HSE06 predicts that ZnCN2 [P42/mmc] has a volume of 13.2 Å³/atom. Measurements on ZnCN2 (I-42d) find a volume of 13.16 Å³/atom (293 K, diffraction).

HSE06+D3 gives ScZr2O5Br [P21/m, No. 11] a volume of 13.8 Å³/atom.

r2SCAN+rVV10 predicts that CsTlO [P3m1, No. 156] has a volume of 26.1 Å³/atom.

r2SCAN gives HgV2O6 [C2/m, No. 12] a net moment of 0.00 μB/atom.

r2SCAN gives Cs2KCoH6 [Fm-3m, No. 225] a net moment of 0.00 μB/atom.

r2SCAN predicts that La9Pt7 [R-3, No. 148] has a volume of 27.2 Å³/atom.

r2SCAN predicts that YMgIn [P-62m, No. 189] has an energy of formation of -0.52 eV/atom.

Boltzmann equation in PET-MAD, on a structure that the potential relaxed and DFT didn't predicts that KLuO2 [R-3m, No. 166] (temperature: 300) has a share of the lattice thermal conductivity that is tunnelling between modes at 300 K by the Boltzmann equation in a learned potential of 2 %, a share of the heat-carrying phonons' scattering that is by four-phonon collisions at 300 K by the Boltzmann equation in a learned potential of 10 % and a free path beyond which half of the heat is carried at 300 K by the Boltzmann equation in a learned potential of 33.0 nm.